compound, symmetry, case, experiment, theory, remark, result
C3H5N9, P-1, +2% equibiaxial strain in (001), "unstrained C3H5N9 (P-1): volume 9.92 Å³/atom (150 K, diffraction)", HSE06+D3, -, atomic volume 10 Å3/atom
Cu4Cl2IBr, I-4, -, -, PET-OMAD-S+D3(BJ) (machine-learned potential), -, elastic stiffness c44 19.99 GPa; polycrystalline Poisson's ratio ν (Hill average) 0.412; isotropic aggregate VP 3.820 km/s; shear sound speed (polycrystalline) 1.477 km/s; θD from the mean sound velocity 182.7 K
Mg6Cd2Zn4Te3Se9, Pm, on the lattice of Mg6Cd2Zn4Te3S9, -, PBE0, -, theoretical Eg (direct) 1.913 eV; median of the optical transition energies 6.958 eV
scheelite scandium orthovanadate, -, -, ScVO4 (I41/amd): volume 11.72 Å³/atom (diffraction), PET-OMat-S (machine-learned potential), -, atomic volume 11 Å3/atom
Na2TiN2 (sodium titanium nitride), P-3m1, -, -, GGA-PBEsol, -, elastic stiffness c33 38.42 GPa; elastic stiffness c44 1.56 GPa; polycrystalline Poisson's ratio ν (Hill average) 0.302
TiNb3Ga4, Pmm2, -, -, r²SCAN, -, lattice parameter a 3.528 angstrom; cell parameter along the b axis 3.746 angstrom; cell parameter along the c axis 9.917 angstrom; density 7.669 g/cm³; average nearest-neighbor distance 2.542 angstrom; shortest Nb–X distance (X in the first shell) 2.628 angstrom
SrZnSn intermetallic, P-6m2, -, -, MACE-MPA-0 (machine-learned potential), -, softest optical mode frequency at q = 0 (negative if unstable) 71.75 cm^-1
Fe4SiGe3, Im-3m, -, -, GGA-PBEsol, doubtful, density of electronic states g(E) within roughly 0.2 eV on either side of the Fermi level 0.398 states/eV per atom
Zn2SSe, Cm, -, -, GGA-PBEsol, -, atomic volume 21 Å3/atom
Ni4In3Sn2Sb (nickel indium tin antimonide), P3m1, "-3.6% (0001) biaxial strain, out-of-plane dimension fixed", -, r²SCAN, -, average nearest-neighbor distance 2.509 angstrom; shortest Sb–X distance (X in the first shell) 2.575 angstrom; d_max from Sb to its first coordination shell 2.602 angstrom
D022 NbPd3, I4/mmm, -, -, TPSS, -, density of electronic states g(E) within roughly 0.2 eV on either side of the Fermi level 0.474 states/eV per atom; average Fermi velocity 4.535 10⁵ m/s
RaBi2O6 (radium bismuth oxide), P-31m, -, -, LAK, doubtful, harmonic average of the effective mass of holes over crystal directions 1.940 m0
ZrSn3S7Te, P3m1, -, -, PET-MAD-S 1.6 (machine-learned potential), doubtful: it includes the strain energy of another functional's geometry, ΔEf -0.8 eV/atom
σ-Ta2Al, P42/mnm, +3.6% equibiaxial strain in (110), -, N12, -, density of electronic states g(E) within roughly 0.4 eV on either side of the Fermi level 0.680 states/eV per atom
Ti3TaMn4, Fmmm, -, -, GGA-PBEsol, -, lattice parameter a 5.927 angstrom; cell parameter along the b axis 8.383 angstrom; cell parameter along the c axis 16.76 angstrom; density 8.681 g/cm³; average nearest-neighbor distance 2.560 angstrom
W3Pt2Ni intermetallic, P4/mmm, -, -, HSE03, -, atomic volume 14 Å3/atom
Fe10SnSi (iron tin silicide), C2/m, -, -, SevenNet-l3i5 (machine-learned potential), -, softest optical mode frequency at q = 0 (negative if unstable) -36.73 cm^-1
TaCrNb2C4 (tantalum chromium niobium carbide), C2/m, -, -, r²SCAN, -, density of electronic states g(E) within roughly 0.2 eV on either side of the Fermi level 0.315 states/eV per atom; spin polarization near the Fermi level -3.97 %; largest local spin magnetic moment μ_spin 2.343 μB
CoNi4Ag3 intermetallic, P4mm, -1.5% equibiaxial strain in (100), -, GGA-PBEsol, -, cell parameter along the c axis 7.160 angstrom; density 10.16 g/cm³; average nearest-neighbor distance 2.465 angstrom; shortest Ag–X distance (X in the first shell) 2.554 angstrom; d_max from Ag to its first coordination shell 2.859 angstrom; lattice strain Δd/d0 of the (100) planes 1.857 %
HfTaGe (hafnium tantalum germanide), P4/nmm, P = 7.5 GPa, -, LDA, -, density of electronic states g(E) within roughly 0.2 eV on either side of the Fermi level 0.351 states/eV per atom
CaRhO6Br, P312, +2.4% equibiaxial strain in (0001), -, GGA-PBEsol, -, theoretical bandgap 0.2 eV
Ru2Co7Ni intermetallic, P3m1, P = 20 GPa, -, r²SCAN, -, density of electronic states g(E) within roughly 0.2 eV on either side of the Fermi level 0.829 states/eV per atom; spin polarization near the Fermi level -31.91 %; largest local spin magnetic moment μ_spin 1.820 μB
C6H12N2O4, P-1, P = 4 GPa, -, HSE06+D3, -, theoretical bandgap 4.7 eV
MgLaIrGe2 (magnesium lanthanum iridium germanide), I-4m2, uniaxially strained by +3.6% along [001], -, WC, -, density of electronic states g(E) within roughly 0.2 eV on either side of the Fermi level 0.509 states/eV per atom
Zr2Co3NiSi4 (zirconium cobalt nickel silicide), P-4m2, -, -, PET-OMat-S (machine-learned potential), -, GH 88.92 GPa; modulus of elasticity (Hill average) 227.2 GPa; elastic stiffness c11 265.0 GPa; elastic stiffness c12 115.5 GPa; elastic stiffness c13 123.0 GPa; elastic stiffness c33 278.6 GPa
CrAsSe, Pca21, spins parallel, -, r²SCAN, -, net magnetic moment μ 1.0 μB per atom
NbSnS2Se2, R3m, P = 3 GPa, -, mBEEF, -, density of electronic states g(E) within roughly 0.2 eV on either side of the Fermi level 0.641 states/eV per atom
Zr2TaNbGe2, Immm, -2.4% biaxial strain in the (001) plane, -, PET-OMAD-S (machine-learned potential), -, energy relative to the unstrained structure 19.46 meV/atom; mean in-plane normal stress in the tension-positive convention -7.453 GPa
Fe8P2Sb5As, Cm, -, -, PBEsol+DMFT, -, max. long-lived d moment (PM state) 0.758 μB; maximum short-time (τ = 0) d-shell moment 1.795 μB; quasiparticle mass renormalization 2.155
Pt5Sn2 intermetallic, P4/mmm, -, -, GGA-PBEsol, -, softest optical mode frequency at q = 0 (negative if unstable) 69.52 cm^-1
TiNbCo5Al intermetallic, Pmm2, -, -, MS1, doubtful: it includes the strain energy of another functional's geometry, ΔEf -0.3 eV/atom
C10H6Cl2N2O4, P-1, -2% equibiaxial strain in (001), -, r²SCAN+D3(BJ), -, theoretical Eg (direct) 1.564 eV